Calculated properties

TiW7 (P4/mmm)
functional: BEEF-vdW
mean atomic volume: 16.1 Å3/atom

Sr3Al3Si2SbO14 (P321), -0.75% (0001) biaxial strain
functional: r2SCAN
mean atomic volume: 12.6 Å3/atom

BiSF (P63mc)
functional: rev-vdW-DF2
K_0: 55 GPa

ordered Cd0.2Zn0.8Se0.8Te0.2 (R3m)
functional: PET-OMat-S (machine-learned potential)
lowest ω_opt(Γ) (< 0 if imaginary): 25.26 cm-1

Pb2CGe (R3m), [0001] axis strained uniaxially by +0.75%
functional: r2SCAN+rVV10
near-Fermi-level density of states (DOS, window half-width ≈ 0.2 eV): 0.233 states/eV per atom
mean carrier speed at the Fermi energy: 5.792 10⁵ m/s

TaMoN (P4/nmm)
functional: rSCAN
mean atomic volume: 12.3 Å3/atom
experimental value: volume = 12.34 Å³/atom (diffraction)

Hf5Te4 (I4/m)
functional: vdW-DF2
near-Fermi-level density of states (DOS, window half-width ≈ 0.2 eV): 0.558 states/eV per atom

PtNi7Si8 (Cm)
functional: PET-OMat-S (machine-learned potential)
remark: without LO-TO splitting
highest phonon wavenumber at q = 0 (without LO–TO splitting): 419 cm-1